First-principles data

| crystal | symmetry | case | theory | volume [Å³/atom] | experiment |
|---|---|---|---|---|---|
| chalcopyrite AgGaTe2 | - | - | HSE06 | 30.9 | volume = 29.51 Å³/atom (diffraction) |
| tetragonal MgScZr | I4mm | - | r2SCAN | 23.5 | - |
| vacancy-ordered double perovskite Cs2ZrBr6 | Fm-3m | - | PBEsol+D3(BJ)-ATM | 32.3 | - |
| tetragonal Mg2AgInSe4 | I-42m | at 2 GPa | r2SCAN | 26.2 | - |
| MoGeO2 | C2/m | - | r2SCAN+rVV10 | 11.6 | - |
| monoclinic Cs2LiAg3F6 | C2 | - | r2SCAN | 17.6 | - |
| EuIrGe2 | R-3m | - | HSE06 | 20.4 | - |
| K2MgCl2I2 | I4/mmm | - | PBE0-1/3 | 32.3 | - |